crystal; symmetry; case; functional; remark; computed lowest direct band-gap energy E_dir [eV]; experiment
demicheleite-(I) (bismuth sulfoiodide); -; +3% uniaxial strain along [010], other dimensions held; PBE0@PBE; -; 3.159; unstrained BiSI (Pnma): smallest direct gap = 1.63 eV (room-temperature photoluminescence peak)
Ba3SrTi2O8; #38; -; rSCAN; -; 2.342; -
AlSb (aluminum antimonide); #216; -; HSE06@PBE; -; 2.199; smallest direct gap = 2.22 eV (300 K, optical)
Sr2ZrHfO6; #123; at 8 GPa; MS2; -; 4.146; -
Ge2HfSnO6; #107; at 6 GPa; SCAN; -; 2.817; -
CaGa2PbO6; R-3; at 3 GPa; DFT (LDA); -; 2.465; -
Ba3SrTa2O9; #164; -1% biaxial strain in the (11-20) plane; AM05; -; 3.447; -
SrCaSn2O6; #225; at 2.5 GPa; DFT-HSE06; -; 3.610; -
SrCaPCl; #47; on the lattice of SrCaPBr; DFT-HSE06; -; 0.865; -
MgZnO2; #141; -0.5% uniaxial strain along [100]; HSE06@PBE; -; 4.770; MgZnO2 (alloy, P63mc): band gap = 4.5 eV (film)
Cd2SSe; #156; -; DFT-HSE06; -; 1.670; -
Nb2O5 (niobium pentoxide); #59; -2% uniaxial strain along [001]; HSE06@PBE; -; 4.568; unstrained Nb2O5 (orthorhombic, Pbam): band gap = 3.5 eV
Sb2Se2Te; R3m; -; GW (G₀W₀@PBE); doubtful: the step to a band edge, which was taken from another method's bands, may not hold here; 0.246; -
Sc3InN4; #12; -1.5% uniaxial strain along [001]; DFT-PBE; -; 1.032; -
LiNbO3-type zinc metastannate; -; on the lattice of MnSnO3; DFT-PBE; -; 0.655; unstrained ZnSnO3 (R3c): band gap = 3.4 eV
SnWO5; #6; -1% biaxial strain in the (001) plane; PBE0@PBE; -; 3.465; -
β-AlGaO3; -; -; HSE06@PBE; -; 5.364; AlGaO3 (alloy, R-3c): band gap = 6.45 eV (film, XPS energy-loss onset)
AgSbHf2O6; #146; -; optB88-vdW; doubtful: it relaxed to a cell whose proportions differ from the given one's by over 8%; 2.781; -
InGaP2; #156; +4.5% biaxial strain in the (0001) plane; HSE06@PBE; -; 0.804; unstrained Ga0.5In0.5P (alloy, F-43m): band gap = 1.9 eV (298 K, direct, random alloy (disordered Ga/In))
B1 magnesium oxide; -; -; DFT-PBEsol; -; 4.750; band gap = 8.0 eV (NaCl type)
1T-hafnium disulfide; #164; -; GW (G₀W₀@PBE); -; 2.688; -
ScGaAl2N4; #99; -3% uniaxial strain along [100], other dimensions held; DFT-PBEsol; -; 0.497; -
Hf2GeSiO8; I-4m2; on the lattice of Hf2SnSiO8; DFT-PBE; -; 4.121; -
stishovite (SiO2); P42/mnm; +2.4% uniaxial strain along [110]; DFT-r2SCAN; -; 6.278; unstrained SiO2 (P42/mnm): optical gap = 8.75 eV (single crystal, 290 K, optical absorption threshold)
SnSi5; #44; at 1 GPa; DFT-PBEsol; -; 0.464; -
Ga2AlBAs4; #156; -; DFT-r2SCAN; doubtful: the gap is so narrow that the bands may be crossed or inverted; 0.140; -
MgGe2TeO6; Fm-3m; -; DFT-PBE; -; 2.040; -
MgZn2O3; P-3m1; +4.5% biaxial strain in the (0001) plane, other dimensions held; HSE06@PBE; -; 3.208; MgZn2O3 (alloy, P63mc): band gap = 3.99 eV (film, optical transmission)
ZnGeO3 (zinc metagermanate); #161; on the lattice of ZnSnO3; DFT-PBE; -; 0.361; -
Pb2ZrTiO6 (PZT 50/50); #107; +0.75% biaxial strain in the (001) plane; PBEsol0; -; 4.270; -
LuTaO4 (lutetium tantalate); #65; -; DFT-HSE06; -; 4.245; -
rhombohedral potassium niobate; -; +2% uniaxial strain along [0001]; HSE06@PBE; -; 5.311; -